First-principles data

compound, space group, functional, remark, B_0 [GPa], experiment
Sr2TiNbO6, No. 123, GGA-PBEsol, -, 185, -
LaYV2O6, No. 31, SevenNet-0 (machine-learned potential), -, 154, -
Sn2Ge3SiN8, No. 8, PET-OMAD-S (machine-learned potential), -, 211, -
δ-GaSe, -, MACE-MPA-0+D3(BJ) (machine-learned potential), -, 37, "GaSe (P-6m2): bulk modulus = 34 GPa (give or take 2, by compression)"
TiWCu2, P4/mmm, MACE-MPA-0 (machine-learned potential), -, 151, -
RuNi3Ge3Si, No. 6, SevenNet-0 (machine-learned potential), doubtful: it relaxed to a cell whose proportions differ from the given one's by over 8%, 147, -
RuWO5, No. 38, CHGNet 0.3.0 (machine-learned potential), -, 170, -
wurtzite BP, -, GFN1-xTB (tight binding), -, 163, "BP (diamond-like, F-43m): bulk modulus = 174 GPa"
CdHgSSe, No. 25, PET-MAD-S 1.6 (machine-learned potential), -, 51, -
Hg3NF3, Pm-3m, PET-MAD-S 1.6 (machine-learned potential), -, 95, -
Hg2SSe, No. 156, LDA, -, 61, -
B2 LuHg, -, MACE-MPA-0 (machine-learned potential), -, 71, -
Ag2Ga2TeSe3, No. 42, GGA-PBEsol, -, 56, -
cubic PbZrO3, -, PET-OMat-S (machine-learned potential), -, 155, "PbZrO3 (orthorhombic (I), Pbam): bulk modulus = 154 GPa (K0' fixed at 4, Birch-Murnaghan fit, X-ray diffraction)"
W3Re, No. 71, GGA-PBEsol, -, 350, -
NbCoSi, No. 189, PET-OMat-S (machine-learned potential), -, 199, -
TiSiC2, No. 160, GGA-PBEsol, -, 190, -
TaO2, No. 205, r²SCAN, -, 291, -
TiVCu3Cd3, No. 99, SevenNet-0 (machine-learned potential), doubtful: it relaxed to a cell whose proportions differ from the given one's by over 8%, 92, -
YAlN2, No. 156, SevenNet-0 (machine-learned potential), -, 117, -
Hg2Zn2SeTe3, Pm, Stillinger-Weber (force field), -, 51, -
Zr3Si3N8, No. 44, MACE-MPA-0 (machine-learned potential), -, 139, -
cubic diamond (C), -, GGA-PBE, -, 436, "bulk modulus = 442 GPa (diamond, ultrasonic measurement)"
Sn3SiC4, No. 215, GGA-PBE, -, 143, -
Pb2Ge5Si5, P3m1, MACE-MPA-0 (machine-learned potential), -, 62, -
HfZr3O8, No. 166, SevenNet-0 (machine-learned potential), -, 229, -
spinel Hf3N4, -, MACE-MPA-0 (machine-learned potential), -, 200, "Hf3N4 (I-43d): bulk modulus = 227 GPa (powder, compression measurements)"
MgSiO3, R32, rigid-ion Morse (force field), -, 215, MgSiO3 (akimotoite): bulk modulus = 212 GPa (adiabatic)
B1 PbTe, -, r2SCAN+rVV10, -, 45, "bulk modulus = 41 GPa (cubic, 293 K, polycrystal average from single-crystal data)"
CdSiCS, No. 156, SevenNet-0 (machine-learned potential), -, 123, -
Be2Zn2S3Se, No. 156, GGA-PBEsol, -, 82, -
Mg5Hg2SeTe6, No. 44, PET-MAD-S 1.6+D3(BJ) (machine-learned potential), -, 40, -